Calculated properties

When LiAg$_{2}$Si (No. 225) (on the lattice of LiCu2Si) is calculated with r2SCAN-L, the density of states within about 0.2 eV of the Fermi level is 0.197 states/eV per atom and the mean Fermi velocity is 12.20 10⁵ m/s.
When Cs$_{2}$LaBiS$_{4}$ (No. 10) is calculated with SevenNet-l3i5 (machine-learned potential) (remark: without LO-TO splitting), the top optical phonon is 234 cm⁻¹.
When ZnZrN$_{2}$ (No. 122) is calculated with GGA-PBEsol, the lowest optical phonon at the zone centre (negative if imaginary) is 143.2 cm⁻¹, the mean lattice thermal conductivity at 300 K is 18.73 W/(m K), the lattice thermal conductivity across the c axis at 300 K is 18.26 W/(m K), the lattice thermal conductivity along the c axis at 300 K is 19.66 W/(m K) and the mean lattice thermal conductivity at 300 K with a single isotope of each element is 19.80 W/(m K).
When GaAl$_{4}$P$_{2}$As$_{3}$ (No. 119) (+1.5% uniaxial strain along [110]) is calculated with HISS, the calculated smallest direct gap is 2.494 eV.
When AgInTe2O8 (C2/m) (+1.5% biaxial strain in the (001) plane) is calculated with PET-MAD-S 1.6 (machine-learned potential) (remark: doubtful: it relaxed to a cell whose proportions differ from the given one's by over 8%), the lowest optical phonon at the zone centre (negative if imaginary) is 59.42 cm⁻¹.
When Ni$_{2}$GeS$_{4}$ (No. 121) is calculated with PBEsol+DMFT, the largest lasting moment of a d shell in the paramagnet is 0.247 μB, the largest instantaneous moment of a d shell is 1.092 μB and the mass enhancement of the quasiparticles is 1.440.
We ran SCAN0 on Sr$_{2}$SnO$_{2}$SeS (No. 8) (+1% biaxial strain in the (100) plane) and found that its calculated smallest direct gap is 4.055 eV.
We ran r2SCAN+D3(BJ)+SOC on ZrZnBi (I4/mmm) and found that its volume is 22 Å³ per atom.
We ran HSE on GaNbO$_{4}$ (No. 12) (+4.5% biaxial strain in the (010) plane) and found that its longest distance from Ga to its first shell of neighbours is 2.318 Å and its strain normal to the (010) plane is -3.590 %.
We ran PET-OMat-S (machine-learned potential) on CuAgGa$_{2}$Se$_{2}$Te$_{2}$ (No. 1) (on the lattice of CuAgAl2Se2Te2) (remark: without LO-TO splitting) and found that its top optical phonon is 223 cm⁻¹.
When In2TiF6 (C2/m) is calculated with rVV10, the volume is 17 Å³ per atom.
We ran GGA-PBEsol on AuInSe$_{2}$ (No. 5) (remark: doubtful) and found that its mean electron mass is 0.25 electron masses.
We ran SCAN+rVV10 on AuCu$_{3}$ (No. 25) (on the lattice of AuAg3) and found that its density of states within about 0.2 eV of the Fermi level is 0.300 states/eV per atom and its mean Fermi velocity is 9.552 10⁵ m/s.
When PdAu$_{2}$Zn$_{2}$ (No. 166) is calculated with GGA-PBEsol, the volume is 15 Å³ per atom.
We ran GGA-PBEsol on In5N3Sb2 (R-3m) (remark: without LO-TO splitting) and found that its top optical phonon is 468 cm⁻¹.
We ran PET-OMat-S (machine-learned potential) on Na$_{2}$WO$_{2}$F$_{4}$ (No. 12) and found that its volume is 17 Å³ per atom. As measured, Na2WO2F4 (Pbcn) has a volume of 13.99 Å³/atom (diffraction).